First-principles data

## K2ZrF6 (space group C2/c)
r2SCAN results
cell volume per atom: 14.4 A^3/atom
measured: volume = 14.49 Å³/atom (295 K, diffraction)

## Zr3NiN (space group Cmcm)
r2SCAN+rVV10 results
cell volume per atom: 16.0 A^3/atom

## HoPdHS (space group P4/nmm)
r2SCAN results
cell volume per atom: 14.4 A^3/atom

## 1T-Nb2CS2
r2SCAN results
cell volume per atom: 16.6 A^3/atom
measured: volume = 15.82 Å³/atom (diffraction)

## HfGeAs2Te6 (space group Cm), non-spin-polarized
r2SCAN+rVV10 results
cell volume per atom: 29.9 A^3/atom

## LaZnSb2 (space group P4/nmm)
r2SCAN+rVV10 results
cell volume per atom: 26.1 A^3/atom

## AgCd (space group Pnma)
r2SCAN results
cell volume per atom: 18.7 A^3/atom
measured: AgCd (Pm-3m): volume = 18.46 Å³/atom (diffraction)

## beta-mercury diiodate
r2SCAN results
cell volume per atom: 16.1 A^3/atom
measured: volume = 15.78 Å³/atom (diffraction)

## Ba2ZrPoO6 (space group Fm-3m)
r2SCAN results
cell volume per atom: 16.0 A^3/atom

## NaTlIn2Se4 (space group I422)
r2SCAN+rVV10 results
cell volume per atom: 26.5 A^3/atom

## WOSCl6 (space group C2)
r2SCAN+rVV10 results
cell volume per atom: 24.7 A^3/atom

## Cs2CdF4 (space group I4/mmm)
r2SCAN results
cell volume per atom: 21.1 A^3/atom